L12 TiIr3, 4 GPa
functional: PET-OMat-S (machine-learned potential)
V/N: 14 Å3/atom
experimental value: TiIr3 (Pm-3m) at ambient pressure: volume 14.21 Å³/atom (diffraction)

Mg3Y3PtCu2 (No. 189), 2 GPa
functional: PBEsol
V/N: 20 Å3/atom

Y2ScRu9 (No. 166)
functional: r²SCAN
total magnetic moment per atom: 0.3 μ_B/atom

NbNi4 (No. 87)
functional: LDA+SOC
DOS near E_F (about ±0.2 eV): 1.162 states/eV per atom

ScMnNi4 (No. 216)
functional: SevenNet-0 (machine-learned potential)
E_form: -0.3 eV atom⁻¹

Al7NP6 (No. 160)
functional: PBEsol
V/N: 19 Å3/atom

CaTe (Pm-3m), at 1.5 GPa
functional: HSE06
V/N: 29 Å3/atom
experimental value: CaTe (Fm-3m) at ambient pressure: volume 31.93 Å³/atom (diffraction)

ZnHg3S2Se2 (No. 42)
functional: HSE06
CBM effective mass: 0.06 m_e

Y2AsBi (No. 123)
functional: sX-LDA
DOS near E_F (about ±0.2 eV): 0.087 states/eV per atom

Hf6N6TeS2 (No. 162)
functional: mBEEF
E_form: -1.8 eV atom⁻¹

BaRuPF (P4/nmm), +2% uniaxial strain along [100]
functional: PBEsol
V/N: 19 Å3/atom

Ni4Rh5Zn (No. 123)
functional: LAK
DOS near E_F (about ±0.2 eV): 1.279 states/eV per atom

CuZnHgBSe4 (I-4)
functional: mBEEF
hole effective mass m_h* harmonically averaged over directions: 0.266 m_e

Ti6Nb3FeCo2 (Cmmm)
functional: mBEEF
DOS near E_F (about ±0.4 eV): 0.834 states/eV per atom
spin polarization near E_F: 2.52 %
maximum site-projected spin moment: 1.230 Bohr magnetons

As2Se3 (diarsenic triselenide) (No. 12)
functional: HSE06+D3
V/N: 24 Å3/atom
experimental value: volume 23.13 Å³/atom (diffraction)

Na2TlCl5 (No. 107)
functional: LDA
calculated smallest valence-to-conduction band gap at the same k-point: 2.322 eV